We ran r2SCAN+U, by a search for non-collinear orders on cubic Mo3ScO6 (space group Ia-3) and found that its net moment with spins free to turn is 0.00 μB per formula unit.
We ran r²SCAN on tetragonal Co4Y3CaC4 (space group P-42m) and found that its largest atomic moment is 1.45 μB, its magnetisation is 0.00 T, its size of the spin polarisation at Fermi level is 0.00 % and its lead of parallel spins over the best other order is -66 meV per magnetic atom.
We ran HSE06 on tetragonal Y5P4 (space group I4/m) and found that its volume is 24.6 Å³/atom.
We ran r2SCAN+U on hexagonal RhFeO3 (space group P63/mmc) and found that its gain of a non-collinear order over the lowest collinear one is 17.7 meV per magnetic atom, its gain of a non-collinear order with the crystal held is 22.7 meV per magnetic atom, its gain of a non-coplanar order over the lowest flat or collinear one is 0.0 meV per magnetic atom, its gain of the lowest order found, collinear or not, over the try's own is 17.7 meV per magnetic atom, its angle between the nearest spins that lie on no one line is 120 ° and its net moment per magnetic atom with spins free to turn is 0.00 μB.
When Fe2Ti (P63/mmc) is measured, the ordered moment is 1.4 μB (for Fe, the largest, on the 6h site, at 4 K). When cubic Fe2Ti (space group Fd-3m) is calculated with PBEsol, the largest atomic moment is 1.43 μB, the magnetisation is 0.72 T, the size of the spin polarisation at Fermi level is 14 % and the lead of parallel spins over the best other order is 6 meV per magnetic atom.
When orthorhombic SnCoGe (space group Cmce) is calculated with r²SCAN, the net magnetic moment is 0.00 μB/atom.
We ran r2SCAN+rVV10 on monoclinic ZnGe2P2 (space group C2) and found that its net magnetic moment is 0.00 μB/atom.
We ran r²SCAN on monoclinic Al5Fe6Nb (space group P2/m) and found that its density is 6.08 g/cm³, its energy above competing phases is 100 meV/atom, its cohesive energy is 4.55 eV/atom and its states at Fermi level is 0.41 per eV per atom.
When orthorhombic AlSbSiO6 (space group P212121) is calculated with r2SCAN+rVV10, the net magnetic moment is 0.00 μB/atom.
When BiBO3 (P21/c) is measured, the volume is 13.07 Å³/atom (diffraction). We ran r2SCAN+rVV10 on rhombohedral BiBO3 (bismuth orthoborate) (space group R-3c) and found that its volume is 12.9 Å³/atom.
When Li4BaTe3 (space group R-3m) is calculated with r2SCAN+rVV10, the formation energy is -1.40 eV/atom.
We ran r2SCAN+rVV10 on tetragonal GeSb2O7 (space group P-4m2) and found that its net magnetic moment is 0.00 μB/atom.